First-principles data

Within DFT (r2SCAN), S4Se4Ti3W (R3m, no. 160) is found to have a D_calc of 5.156 g/cm³, a mean nearest-neighbour (NN) spacing of 2.461 Å, an a of 7.147 Å, a lattice parameter c of 16.85 Å and a ⟨d_NN⟩ (Ti site, 6-fold coordination) of 2.495 Å.

Within DFT (r2SCAN), NbGeO4 (Cmmm) (+2% biaxial strain in the (001) plane) is found to have a DOS near E_F (about ±0.2 eV) of 0.241 states/eV per atom, a strain energy of 11.26 meV per atom and an average in-plane stress (σ_xx + σ_yy)/2 (tensile > 0) of 8.812 GPa.

Within HSE06+D3(BJ), C8H8Br4 (P2_1/c, no. 14) (remark: doubtful) is found to have a m_e* of 2.08 m₀.

Cd3Tm (Pm-3m, no. 221) was studied in PBEsol+U, where its average volume per atom equals 23.5 Å3/atom. As measured, Cd3Tm (Cmcm) has a volume of 22.60 Å³/atom (diffraction).

Within G0W0+BSE, F6GeK2Mn (R-3, no. 148) (+2% biaxial strain in the (0001) plane) is found to have a lowest direct exciton binding energy of 1.786 eV, a lowest optically allowed excitonic transition energy of 4.776 eV and a refractive index at λ = 589 nm from the Bethe–Salpeter equation of 1.585.

Within LDA+U, GaO6ScY2 (R-3, no. 148) is found to have a computed energy band gap of 4.43 eV.

Within PBEsol+SOC, CdCeZn (P-62m, no. 189) is found to have a DOS near E_F (about ±0.2 eV) of 3.064 states/eV per atom, a largest local magnetic moment (spin contribution) of 0.416 μ_B and a magnitude of the largest atomic orbital magnetic moment of 0.464 μ_B.

barium carbide (C2/m, no. 12) (on the lattice of CaC2) was studied in DD-PBE0, where its computed direct band gap equals 2.521 eV.

Within DFT-PBEsol, Cm3CdO4 (R-3m, no. 166) is found to have a ΔH_f of -2.29 eV/atom.

Within DFT (r2SCAN), BaSrAl4Ge4 (Cmmm) (+4.5% shear strain between [100] and [001]) (remark: doubtful: it relaxed to a cell whose proportions differ from the given one's by over 8%) is found to have a DOS near E_F (about ±0.2 eV) of 0.162 states/eV per atom, a strain energy of 5.133 meV per atom and a tangential stress of 1.497 GPa.

Ag2AlCa (P6_3/mmc, no. 194) was studied in HLE17, where its DOS near E_F (about ±0.2 eV) equals 0.453 states/eV per atom.

Al7PAs2Sb4 (R3m) was studied in GW (G₀W₀@r2SCAN), where its computed energy band gap equals 1.34 eV.